Computed values

Q: What does PBE+U give for hexagonal RbMnHg3F9 (#188)?
A: The net moment is 0.0 μB per atom.

Q: What does DFT (PBEsol) give for tetragonal YScN2 (#123)?
A: The shear modulus (Hill average) is 140.7 GPa, the Young's modulus (Hill average) is 337.3 GPa, the elastic constant C11 is 372.4 GPa, the elastic constant C12 is 94.05 GPa, the elastic constant C13 is 91.44 GPa and the elastic constant C33 is 379.6 GPa.

Q: What does DFT (PBEsol) give for trigonal Zr4Al2CN (#164) (+2.4% isotropic strain within the (0001) plane)?
A: The lattice constant a is 3.343 Å, the lattice constant c is 14.11 Å, the density is 5.409 g/cm³, the mean distance to the nearest neighbour is 2.462 Å, the shortest distance from Zr to its first shell of neighbours is 2.276 Å and the longest distance from Zr to its first shell of neighbours is 2.295 Å.

Q: What does DFT (r2SCAN) give for tetragonal Ag2CuAl9 (#123) (+1.6% isotropic strain within the (001) plane)?
A: The density of states within about 0.4 eV of the Fermi level is 0.340 states/eV per atom, the energy relative to the unstrained cell is 4.373 meV/atom and the mean in-plane stress, positive in tension is 2.505 GPa.

Q: What does PET-OMat-S (machine-learned potential) give for Ti2AlAs3 (P-6m2)?
A: The energy of formation is -0.6 eV per atom.

Task: estimate the DFT (PBE) result for hexagonal NiSe.
Answer: volume 15 Å³ per atom
Measurements on NiSe (P63/mmc) find a volume of 15.51 Å³/atom (diffraction).

Task: estimate the DFT (PBEsol) result for orthorhombic Ba2FeVO6 (#25) (-4.5% isotropic strain within the (100) plane).
Answer: lattice constant a 3.977 Å, lattice constant b 7.682 Å, lattice constant c 3.779 Å, density 6.867 g/cm³, mean distance to the nearest neighbour 2.050 Å and shortest distance from V to its first shell of neighbours 1.847 Å

Task: estimate the DFT-LDA result for hexagonal AlBNAs (#187) (+1% (0001) biaxial strain, out-of-plane dimension fixed).
Answer: energy relative to the unstrained cell 5.066 meV/atom and mean in-plane stress, positive in tension 5.343 GPa

Q: What does DFT (PBEsol) give for SnSi3C4 (P3m1) (+1.5% biaxial strain in the (0001) plane)?
A: The lattice constant a is 3.243 Å, the lattice constant c is 10.51 Å, the density is 4.356 g/cm³, the mean distance to the nearest neighbour is 1.915 Å, the shortest distance from Si to its first shell of neighbours is 1.856 Å and the longest distance from Si to its first shell of neighbours is 1.967 Å.

Q: What does hybrid DFT (HSE06) give for monoclinic Zn2Hg2Se3Te (#6) (P = 8 GPa)?
A: The calculated band gap is 1.1 eV.

Task: estimate the DFT (PBEsol) result for O3-LiCrO2 (remark: not the ground state).
Answer: volume 9 Å³ per atom
When it is measured, the volume is 8.76 Å³/atom (diffraction).

Task: estimate the MACE-MPA-0+D3(BJ) (machine-learned potential) result for rhombohedral ScAlO3 (#160) (remark: without LO-TO splitting).
Answer: top optical phonon 691 cm⁻¹

Task: estimate the DFT (PBEsol) result for monoclinic Li4SiCS6 (#5).
Answer: hole mass (harmonic mean over directions) 0.961 m_e

Task: estimate the DFT (PBEsol) result for trigonal HfWSi (#156).
Answer: density 12.43 g/cm³, mean distance to the nearest neighbour 2.548 Å, lattice constant a 3.269 Å, lattice constant c 5.635 Å and mean distance from the Si site to its 6 nearest neighbours 2.584 Å

Q: What does DFT (PBEsol) give for SnZnTe2 (R-3m)?
A: The lattice constant a is 4.198 Å, the lattice constant c is 20.82 Å, the density is 6.888 g/cm³ and the mean distance to the nearest neighbour is 2.929 Å.

Q: What does DFT-LDA give for orthorhombic Co2ZrSnH6 (#38) (FM state) (remark: doubtful)?
A: The largest spin moment on one atom is 0.000 μB.